DFT results

crystal  space group  case  method  remark  result  measured
Hf2Ir6Pt3Zr  C2/m, monoclinic  biaxially strained by -0.75% in the (001) plane  DFT (r2SCAN)  -  longest distance from Zr to its first shell of neighbours 2.825 Å; strain normal to the (001) plane 0.396 %  -
LaPt  P63/mmc, hexagonal  -  WC  -  density of states within about 0.2 eV of the Fermi level 0.556 states/eV per atom; mean Fermi velocity 5.355 10⁵ m/s  -
AlFe  Imma, orthorhombic  external pressure of 2 GPa  DFT (r2SCAN)  -  volume 12.5 Å³ per atom  AlFe (Pm-3m) at ambient pressure: volume 12.32 Å³/atom (diffraction)
RbSrBiBr6  P312  -  DFT (LDA)  -  calculated smallest direct gap 3.361 eV  -
Ag2Br2KLi2N  R-3m, rhombohedral  -  DFT (r2SCAN)  -  hole mass (harmonic mean over directions) 1.356 m_e  -
Au2Pt  Immm, orthorhombic  -  MS1  -  calculated band gap 0.00 eV  -
CaCoP2Rh  I-4m2, tetragonal  shear strain of +3% between the [110] and [001] directions  DFT (PBEsol)  -  density of states within about 0.2 eV of the Fermi level 0.626 states/eV per atom; spin polarisation near the Fermi level 12.85 %; largest spin moment on one atom 0.449 μB; energy relative to the unstrained cell 3.657 meV/atom; shear stress 2.703 GPa  -
AlNi6Zr  P4/mmm, tetragonal  biaxially strained by +3% in the (110) plane  MACE-MPA-0 (machine-learned potential)  -  lowest optical phonon at the zone centre (negative if imaginary) 116.5 cm⁻¹  -
ordered LuCuSTe0.5Se0.5  Cm, monoclinic  -  DFT (PBEsol)  -  lowest optical phonon at the zone centre (negative if imaginary) 58.76 cm⁻¹  -
Al3CoGe2Sc3  P-62m, hexagonal  +1.5% (10-10) biaxial strain, out-of-plane dimension fixed  SevenNet-l3i5 (machine-learned potential)  -  energy relative to the unstrained cell 5.396 meV/atom; mean in-plane stress, positive in tension 3.273 GPa  -
ordered CdSn0.5Si0.5As2  I-42m, tetragonal  +2.4% [100] uniaxial strain  DFT (PBEsol)  -  lowest optical phonon at the zone centre (negative if imaginary) 43.87 cm⁻¹  -
Hf2Se3TaTe3  P3m1, trigonal  biaxially strained by -1.5% in the (0001) plane  HSE06+D3(BJ)  -  volume 23.8 Å³ per atom  -
In2BC2  I4/mmm  -  optB86b-vdW  -  volume 13.6 Å³ per atom  -
Ag3Cd2  Immm, orthorhombic  -4.5% [001] uniaxial strain  r²SCAN+D3(BJ)  -  density of states within about 0.2 eV of the Fermi level 0.268 states/eV per atom  -
Fe2NaO4Tl  C2, monoclinic  -  DFT (r2SCAN)  doubtful: it relaxed to a cell whose proportions differ from the given one's by over 8%  volume 17.9 Å³ per atom  -
ordered Hg0.4Zn0.6S0.2Se0.8  R3m, rhombohedral  biaxially strained by +1.2% in the (11-20) plane  PET-OMAD-S (machine-learned potential)  -  lowest optical phonon at the zone centre (negative if imaginary) 19.23 cm⁻¹  -
CsKTe  R-3m, rhombohedral  -  r²SCAN+D4  -  mean electron effective mass 0.33 electron masses  -
Na3LiH4Te4  P1  -  EV93  doubtful  hole mass (harmonic mean over directions) 1.134 m_e  -
Fe2Co2PtNi  P4/mmm  -  DFT (r2SCAN)  -  net magnetic moment 1.83 μB per atom  -
AlBN2  P3m1  at 10 GPa  DFT (PBEsol)  -  volume 7.9 Å³ per atom  -
rutile O2Sn  -  -1.2% [100] uniaxial strain  PET-OMat-S+D3(BJ) (machine-learned potential)  -  energy relative to the unstrained cell 0.419 meV/atom; uniaxial stress, positive in tension -1.178 GPa  -
BaCoRhSb2  I-4m2, tetragonal  -  DFT (LDA)  -  calculated band gap 0.00 eV  -
Fe2CoGe  P4/mmm  +0.5% biaxial strain in the (100) plane  r²SCAN+rVV10  -  net magnetic moment 1.81 μB per atom  unstrained Fe2CoGe (F-43m): saturation moment per atom 1.25 μB (polycrystal, 5 K, SQUID magnetometry at 5 T)
HNiRb  Cmcm, orthorhombic  -  DFT (PBEsol)  -  net magnetic moment 0.02 μB per atom  -